Simulation summary

With MS0, we obtain for trigonal ordered Cd0.125Mg0.875S0.75Se0.25 (space group P3m1, no. 156) ((0001) plane strained biaxially by +3%) a computed E_gap of 2.99 eV.
Calculations on Cu2MnAlO4 (space group P-3m1) with HSE06 hybrid DFT yield a computed E_gap of 0.00 eV.
Calculations on Cu2ZnGeSe4 (space group Pmn21) with HSE06 hybrid DFT yield a computed E_gap of 0.98 eV. Experimentally, Cu2ZnGeSe4 (phase not stated) has a band gap of 1.6 eV (direct).
With HSE06 hybrid DFT, we obtain for rhombohedral SnB2VO6 (space group R-3, no. 148) (-1.6% [0001] uniaxial strain) (remark: doubtful: the k-points may have missed a band edge, or a crossing of bands) a computed E_gap of 2.13 eV.
With r2SCAN meta-GGA, we obtain for trigonal ZrLiCsF6 (space group P312, no. 149) a computed E_gap of 7.58 eV.
With HSE06 hybrid DFT, we obtain for cubic RuLuBa2O6 (space group Fm-3m, no. 225) a computed E_gap of 2.07 eV.
With DFT (PBEsol), we obtain for YGeTaO6 (space group P-31c) a computed E_gap of 3.60 eV.
With rSCAN, we obtain for RbBrCl2 (space group R-3m) (-2% biaxial strain in the (0001) plane) a computed E_gap of 2.73 eV.
Calculations on tetragonal MoLi2NaO4 (space group P-421m, no. 113) with DFT-LDA yield a computed E_gap of 0.00 eV.
With HSE06 hybrid DFT, we obtain for monoclinic InGaO3 (space group P2/m, no. 10) a computed E_gap of 2.31 eV. Experimentally, InGaO3 (β-Ga2O3 type, C2/m) has a band gap of 3.3 eV (approximate).
Calculations on monoclinic VMgF6 (space group C2/m, no. 12) ((100) plane strained biaxially by +1%) with HISS yield a computed E_gap of 3.80 eV.
With DFT (PBEsol), we obtain for tetragonal SnIn2S (space group I-42d, no. 122) a computed E_gap of 0.00 eV.
Calculations on monoclinic RuTa2 (space group C2/m, no. 12) (-2.4% [100] uniaxial strain) with HSE06 hybrid DFT yield a computed E_gap of 0.00 eV.
Calculations on tetragonal Al2Co3Si (space group P4/mmm, no. 123) (opposite spins on successive (100) layers) with DFT (PBEsol) yield a computed E_gap of 0.00 eV.
Calculations on Pt2ZnSi2 (space group C2/m) with HISS yield a computed E_gap of 0.00 eV.
Calculations on scheelite-type yttrium orthovanadate with DFT (PBEsol) yield a computed E_gap of 2.71 eV. In the lab, YVO4 (zircon, I41/amd) shows a band gap of 3.8 eV (single crystal, optical absorption and reflectance).